Computed values

orthorhombic CuGeO3 in Pmma, Mn substituting for Cu, 1 in 6; r2SCAN+rVV10 (remark: not the ground state); lattice parameter along the a axis: 8.212 Å; b-axis length: 2.956 Å; lattice parameter c: 4.809 Å; mean dopant–neighbour distance over the 4 closest atoms: 1.894 Å; per-atom volume change ΔV/V_0: 0.185 %
SrRu₂O₆ in P-31m, No. 162, iron on the ruthenium site, sublattice concentration 1/6; r2SCAN; lattice parameter along the a axis: 5.157 Å; lattice parameter c: 5.274 Å; mean dopant–neighbour distance over the 6 closest atoms: 1.845 Å; per-atom volume change ΔV/V_0: -0.799 %
Sc5Co2Au in Fmmm, Ni substituting for Au, 1 in 4; r2SCAN; lattice parameter along the a axis: 9.591 Å; b-axis length: 9.594 Å; lattice parameter c: 13.02 Å; mean dopant–neighbour distance over the 10 closest atoms: 2.915 Å; per-atom volume change ΔV/V_0: -1.006 %
Sc₃In₃Al₂N₈ in C2, No. 5, hafnium on the scandium site (site 3 of 3), sublattice concentration 1/6; r2SCAN; lattice parameter along the a axis: 6.410 Å; b-axis length: 12.86 Å; lattice parameter c: 5.444 Å; mean dopant–neighbour distance over the 6 closest atoms: 2.210 Å; per-atom volume change ΔV/V_0: 0.964 %
ZrGeSiN4 in I212121, Al substituting for Ge, 1 in 4; r2SCAN; lattice parameter along the a axis: 6.080 Å; b-axis length: 7.014 Å; lattice parameter c: 7.400 Å; mean dopant–neighbour distance over the 4 closest atoms: 1.887 Å; per-atom volume change ΔV/V_0: 0.755 %
La₂Ir₃CuP₄ in P-4m2, No. 115; PBEsol; lattice parameter along the a axis: 4.201 Å; lattice parameter c: 9.431 Å
Ba₃Ge₄ in Cmmm, No. 65; PBEsol; lattice parameter along the a axis: 11.66 Å; b-axis length: 12.12 Å; lattice parameter c: 12.03 Å; vs lab value: a = 11.799, b = 12.21, c = 12.097 Å (diffraction, on the paper's own axes)
HfTa₃C₂ in P-3m1, No. 164, niobium on the hafnium site, sublattice concentration 1/6; r2SCAN; lattice parameter along the a axis: 6.281 Å; lattice parameter c: 5.014 Å; mean dopant–neighbour distance over the 3 closest atoms: 2.215 Å; per-atom volume change ΔV/V_0: -0.634 %